Computed values

Calculations on Li₃Al₂GaS₆ (No. 5) with r2SCAN+D3(BJ)-ATM yield an average high-frequency dielectric constant of 4.736. Calculations on Sn₃PbI₈ (No. 164) with PBE+D3(BJ) yield an average high-frequency dielectric constant of 6.837 and a mean long-wavelength refractive index of 2.615. Calculations on B3 beryllium telluride with DFT-r2SCAN yield an average high-frequency dielectric constant of 6.883, a mean long-wavelength refractive index of 2.623 and a signed birefringence (nε − nω) of 0.000. When it is measured, the electronic permittivity is 7 (zinc blende, 298 K, infrared reflection) and the refractive index is 2.65 (at 589 nm). With DFT-PBEsol, we obtain for Sr₂CaMgF₈ (No. 139) an average high-frequency dielectric constant of 2.300. With DFT-PBE, we obtain for KTlTiF6 (P3m1) an average high-frequency dielectric constant of 2.649, a mean long-wavelength refractive index of 1.627 and a signed birefringence (nε − nω) of -0.034. Calculations on perovskite potassium magnesium fluoride with PBE+D3(BJ) yield an average high-frequency dielectric constant of 2.069, a mean long-wavelength refractive index of 1.438 and a signed birefringence (nε − nω) of 0.000. When it is measured, the electronic permittivity is 1.85 (single crystal, infrared reflectivity at room temperature) and the refractive index is 1.404 (powder, at 589 nm, grain immersion). Calculations on YLuSc₂O₆ (No. 146) with DFT-PBEsol yield an average high-frequency dielectric constant of 4.440, a mean long-wavelength refractive index of 2.107 and a signed birefringence (nε − nω) of -0.116. With DFT-PBE, we obtain for RbKPtCl₆ (No. 216) an average high-frequency dielectric constant of 3.331, a mean long-wavelength refractive index of 1.825 and a signed birefringence (nε − nω) of 0.000. Calculations on Tl3AsSeS2 (Cm) with DFT-PBEsol (remark: doubtful) yield an average high-frequency dielectric constant of 12.78 and a mean long-wavelength refractive index of 3.574. Calculations on RbO₃I (No. 160) with DFT-PBEsol yield an average high-frequency dielectric constant of 3.921, a mean long-wavelength refractive index of 1.980 and a signed birefringence (nε − nω) of -0.155. With DFT-PBEsol, we obtain for ScAlB₂N₄ (No. 156) an average high-frequency dielectric constant of 6.454. Calculations on ordered Sn₀.₇₅Ge₀.₂₅S₂ (No. 121) with r2SCAN+D3(BJ)-ATM yield an average high-frequency dielectric constant of 5.665 and a mean long-wavelength refractive index of 2.380.